Calculated properties

According to r2SCAN+rVV10, calcium metaborate (space group Pbcn) (nonmagnetic calculation) has a volume per atom of 10.8 Å3/atom. Experimentally, CaB2O4 (Pbcn) has a volume of 10.98 Å³/atom (diffraction). According to r2SCAN with independent particles and HSE06's gap, where absorption reaches 1 per μm, magnesium fluorosilicate (space group R-3) (gap: HSE06, wavelength: 157, thickness: 500) has an absorption onset (α = 1 μm⁻¹) of 10.96 eV. According to r2SCAN+U, AgCoF<sub>3</sub> (space group R-3) has a density of 5.35 g/cm3 and an E<sub>compound</sub> − E<sub>competing</sub> phases of 40 meV/atom. At the hybrid DFT (HSE06) level, Mg<sub>3</sub>TeS<sub>2</sub> (space group Imm2) shows a theoretical E<sub>g</sub>^dir of 2.96 eV. At the hybrid DFT (HSE06) level, orthorhombic lanthanum chromium oxide shows a theoretical E<sub>g</sub>^dir of 4.44 eV. When it is measured, the optical gap is 3.4 eV (orthorhombic, optical measurement). According to r2SCAN+U, MnVF<sub>6</sub> (space group R-3) has a density of 3.46 g/cm3. According to DFT (r2SCAN), MgVO<sub>2</sub> (space group P-1) (nonmagnetic calculation) has a density of 4.93 g/cm3 and a cohesive energy of the solid of 5.42 eV/atom. According to DFT (r2SCAN), LiC<sub>2</sub>N<sub>3</sub> (space group Cmc2<sub>1</sub>) has a total magnetic moment per atom of 0.00 μ_B/atom. According to r2SCAN+rVV10, CuSiO2F2 (space group Cmcm) has a largest atom-resolved magnetic moment of 0.71 μB, a saturation magnetization of 0.00 T and an energy by which FM order is favored over the best competing order of -15 meV per magnetic atom. According to r2SCAN+rVV10, Rb<sub>2</sub>BaSnTe<sub>4</sub> (space group I-42m) has a total magnetic moment per atom of 0.00 μ_B/atom. According to hybrid DFT (HSE06), sodium disilicate (space group C2) has a theoretical energy band gap of 5.77 eV. According to DFT (PBE), PaUTi (space group P63/mmc) has a density of 14.27 g/cm3, an E<sub>compound</sub> − E<sub>competing</sub> phases of 42 meV/atom, a cohesive energy of the solid of 6.16 eV/atom and a density of states at the Fermi level of 1.25 per eV per atom. According to DFT (r2SCAN), Nb<sub>3</sub>Au (space group Pm-3n) has a largest atom-resolved magnetic moment of 0.14 μB, a saturation magnetization of 0.11 T, an unsigned degree of spin polarisation at E<sub>F</sub> of 14 % and an energy by which FM order is favored over the best competing order of 1.5 meV per magnetic atom. At the r2SCAN+rVV10 level, TlMn<sub>2</sub>CrO<sub>6</sub> (space group Cm) shows a volume per atom of 13.9 Å3/atom. According to hybrid DFT (HSE06), WO3 (space group P212121) has a theoretical E<sub>g</sub>^dir of 3.54 eV. When WO3 (P21/c) is measured, the smallest direct gap is 3.5 eV (direct optical gap, photoelectrochemical). According to DFT (PBE), Lu<sub>2</sub>Hf<sub>2</sub>S<sub>3</sub> (space group P-3m1) (nonmagnetic calculation) has a formation enthalpy of -1.36 eV/atom. According to hybrid DFT (HSE06), TlLaSe<sub>2</sub> (space group R-3m) has a formation enthalpy of -1.59 eV/atom. At the DFT (PBE) level, mercury(II) fluoride (space group Pnma) shows a theoretical E<sub>g</sub>^dir of 1.06 eV. According to DFT (r2SCAN), Li<sub>3</sub>V<sub>2</sub>B<sub>6</sub> (space group P-6m2) has a bulk modulus K of 81 GPa. According to DD-r2SCANH, aluminium phosphate (space group P6<sub>3</sub>) has a theoretical energy band gap of 11.23 eV. In the lab, AlPO4 (phase not stated) shows an optical gap of 8.1 eV. According to DFT (r2SCAN), Ca<sub>2</sub>Mg<sub>3</sub>Zn<sub>3</sub>Ge<sub>3</sub> (space group P-62m) has a total magnetic moment per atom of 0.00 μ_B/atom. According to r2SCAN+rVV10, La<sub>2</sub>Pt<sub>2</sub>Pb (space group P4/mbm) has a formation enthalpy of -1.13 eV/atom. At the PBEsol+DMFT at 600 K with a fixed double counting, paramagnetic level, LaCu3Fe4O12 (space group Im-3) (double counting: fixed, kelvin: 600) shows a largest persistent on-site moment along one axis in the paramagnetic DMFT solution of 3.4 μB and a max. local √⟨m_z²⟩ (DMFT) of 3.63 μB. According to DFT (r2SCAN), TiW<sub>3</sub>Ni<sub>2</sub>B<sub>4</sub> (space group Pmm2) has a density of 12.35 g/cm3, an E<sub>compound</sub> − E<sub>competing</sub> phases of 11 meV/atom, a cohesive energy of the solid of 6.84 eV/atom and a density of states at the Fermi level of 0.31 per eV per atom.